Calculated properties

MnPt6In (P4/mmm), +1.8% shear strain between [110] and [001]
functional: DFT-PBEsol
net magnetic moment: 0.51 μB per atom

CrPTe₃ (C2/m)
functional: DFT (LDA)
net magnetic moment: 0.55 μB per atom

Sc₂FeVO₆ (R3), -2.4% biaxial (0001) strain at constant perpendicular cell length
functional: rMS-RPBEl
net magnetic moment: 0.42 μB per atom

BaVMnP₂ (I4̄m2)
functional: DFT-r2SCAN
remark: doubtful
net magnetic moment: 0.40 μB per atom

LaCmBr3Cl3 (P-6), +1.5% uniaxial strain along [11-20]
functional: DFT-r2SCAN
net magnetic moment: 0.88 μB per atom

MgZrCoIn (F4̄3m), in the unit cell of MgZrIrIn
functional: DFT (LDA)
remark: doubtful
net magnetic moment: 0.00 μB per atom

YbFe₂Ge₂ (I4/mmm), AFM stacking of FM (001) layers
functional: PBEsol+SOC
remark: 4f moments left out
net magnetic moment: 0.00 μB per atom

Fe (Fm3̄m), applied [001]–[110] shear of +3.6%
functional: DFT-PBEsol
net magnetic moment: 0.49 μB per atom
expt.: unstrained Fe (Im-3m): saturation moment per atom = 2.22 μB (magnetization)

Pt₄NiCu₅ (P4/mmm), +2% biaxial (001) strain at constant perpendicular cell length
functional: DFT-r2SCAN
net magnetic moment: 0.08 μB per atom

RbFeF₆ (R3̄), in the unit cell of KFeF₆
functional: vdW-DF-cx
net magnetic moment: 0.38 μB per atom

Rb₂CoF₄ (I4/mmm), +2% [110] uniaxial strain
functional: DFT-r2SCAN
net magnetic moment: 0.43 μB per atom

Co₂BiSbO₆ (R3̄), ferromagnetic
functional: MS0
net magnetic moment: 0.60 μB per atom